Within HSE06, Be₃Hg₂Se₃Te₂ in Cm is found to have a mass density of 6.507 g cm⁻³, an average nearest-neighbor distance ⟨dNN⟩ of 2.368 Å, a lattice constant a of 13.39 Å, a b of 3.996 Å, a c of 9.976 Å and a conventional unit-cell parameter β of 118.4 deg.

Within LDA, intermetallic Cr₃Pt₅ in P4/mmm is found to have a magnetic moment per atom of 0.1 μB/atom.

Ge₅Ni₂SiSr₂ in Amm2 was studied in MACE-MPA-0 (machine-learned potential), where its bulk modulus B0 equals 75 GPa.

CsRbPtH4 in I-4m2 (+2% uniaxial strain along [100], other dimensions held) was studied in r²SCAN0, where its theoretical band gap equals 4.4 eV.

CrO₈RbS₂ in P-3 was studied in vdW-DF2, where its largest local magnetic moment (spin contribution) equals 2.761 μB.

Within HSE06, CdSn3Se4 in R-3m (R3m order with 25% unlike pairs) (remark: doubtful: it includes the strain energy of another functional's geometry) is found to have an energy relative to the R-3m ordering of -0.010 meV/atom.

Within r2SCAN, Y6As2Sb3Bi in C2/m is found to have a cell volume per atom of 28 Å³/atom.

LiPbBr3 in Pm-3m was studied in PET-MAD-S 1.6 (machine-learned potential), where its GH equals 4.99 GPa, its Hill-averaged Young's modulus equals 13.83 GPa, its elastic tensor component C11 equals 45.06 GPa, its elastic tensor component C12 equals 7.56 GPa, its elastic tensor component C44 equals 1.13 GPa and its Poisson's ratio (Voigt–Reuss–Hill average) equals 0.385.

tin hafnium rhenium sulfide (SnHfReS₆) in P3m1 was studied in TPSS, where its DOS near EF (about ±0.2 eV) equals 0.270 states/eV per atom, its spin polarization near EF equals 54.68 % and its largest local magnetic moment (spin contribution) equals 0.845 μB.

Within PBEsol, intermetallic ScZr₂Rh₄Zn in R-3m ((11-20) plane strained biaxially by +3%) is found to have a DOS near EF (about ±0.2 eV) of 0.544 states/eV per atom, a strain energy Es of 15.47 meV/atom and a direction-averaged in-plane stress σip (positive for tension) of 5.036 GPa.

intermetallic CoPd₅ in R32 was studied in OFR2, where its DOS near EF (about ±0.2 eV) equals 1.252 states/eV per atom, its spin polarization near EF equals -53.27 % and its largest local magnetic moment (spin contribution) equals 2.253 μB.

Experiment gives La3CoInS7 (P63) a = 10.131, c = 6.276 Å (173 K, diffraction). La3CoInS7 in P63 (spins alternating (0001) planes) was studied in PBEsol, where its lattice constant a equals 9.921 Å, its c equals 6.265 Å, its mass density equals 5.068 g cm⁻³ and its average nearest-neighbor distance ⟨dNN⟩ equals 2.504 Å.